Simulation summary

[PBEsol] wurtzite CdO (P63mc), +2% uniaxial strain along [11-20] (remark: without LO-TO splitting): maximum zone-center phonon frequency (no LO-TO splitting) = 422 cm-1 [experiment: unstrained CdO (rocksalt, Fm-3m): highest zone-centre phonon = 262 cm⁻¹ (infrared measurements)]
[PET-OMAD-S (machine-learned potential)] tetragonal ZnSn₄Te₅ (I4) (remark: without LO-TO splitting): maximum zone-center phonon frequency (no LO-TO splitting) = 130 cm-1
[PBEsol] KTaSe2 (P63/mmc) (remark: without LO-TO splitting): maximum zone-center phonon frequency (no LO-TO splitting) = 267 cm-1
[r2SCAN] tetragonal AlHgY₂ (P4/mmm) (remark: without LO-TO splitting): maximum zone-center phonon frequency (no LO-TO splitting) = 238 cm-1
[SevenNet-l3i5 (machine-learned potential)] trigonal Co₃PdPt₂ (P3m1) (remark: without LO-TO splitting): maximum zone-center phonon frequency (no LO-TO splitting) = 310 cm-1
[PET-MAD-S 1.6 (machine-learned potential)] tetragonal potassium hexafluoroaluminate (I4/mmm) (remark: without LO-TO splitting): maximum zone-center phonon frequency (no LO-TO splitting) = 635 cm-1
[LDA] monoclinic TaI₃Br (C2/m) (remark: without LO-TO splitting): maximum zone-center phonon frequency (no LO-TO splitting) = 246 cm-1
[MACE-MPA-0 (machine-learned potential)] tetragonal Ni₆FeZr (P4/mmm) (remark: without LO-TO splitting): maximum zone-center phonon frequency (no LO-TO splitting) = 251 cm-1